tetragonal SiO2 in I41/amd | MACE-MPA-0 (machine-learned potential) | total energy with respect to the P6222 structure: 253.3 meV/atom
trigonal GaBP2 in P3m1, -1% strain applied along the [0001] axis | DFT-PBE | mean transverse strain ε_trans: 0.146 %
rhombohedral Mg2Zn3S4Se in R3m, +1.5% biaxial strain parallel to (0001) | DFT-PBEsol | unit-cell edge length a: 3.970 Å | c-axis length: 47.39 Å | ρ: 3.481 g cm⁻³ | nearest-neighbor distance averaged over all atoms: 2.364 Å | shortest center-to-vertex distance in the Mg coordination polyhedron: 2.422 Å | longest center-to-vertex distance in the Mg coordination polyhedron: 2.581 Å
Cu2GaAlO4 in P-3m1 | WC (remark: doubtful) | reciprocal of the direction-averaged inverse hole effective mass: 3.186 m₀
orthorhombic AuPd9In2 in Cmmm, under 6 GPa pressure | AM05 | calculated electronic band gap: 0.00 eV
trigonal PbCaSb4O12 in P-31m | SevenNet-l3i5 (machine-learned potential) | atomic volume: 14.6 Å3/atom
rhombohedral La2Zn17 in R-3m, under uniaxial strain of +2.25% in the [1-100] direction, other dimensions fixed | DFT-r2SCAN | mean density of states in a window of roughly ±0.4 eV centred on EF: 0.254 states/eV per atom
W2Mo2S7Se, 2D sheet, biaxially strained in plane by +0.5% | DFT-PBE | CBM effective mass: 0.40 m₀
SrTiO3 in R3m | CHGNet 0.3.0 (machine-learned potential) | atomic volume: 12.4 Å3/atom [measured: SrTiO3 (Pm-3m): volume = 11.91 Å³/atom (diffraction)]
SnSi5Ge6 in P3m1, +3% biaxial strain in the (0001) plane, other dimensions held | DFT-PBE | calculated electronic band gap: 0.00 eV
tetragonal ScGaAlN3 in I4mm | DFT-PBE (remark: doubtful) | mean electronic dielectric constant ε∞: 9.306 | direction-averaged n(0): 3.051
19H-SiC in P3m1 | DFT (LDA) (remark: doubtful: it includes the strain energy of another functional's geometry) | heat of formation: -0.30 eV atom⁻¹ [measured: SiC (β, cubic, F-43m): formation enthalpy = -65.3 kJ/mol, or -0.338 eV/atom (298 K)]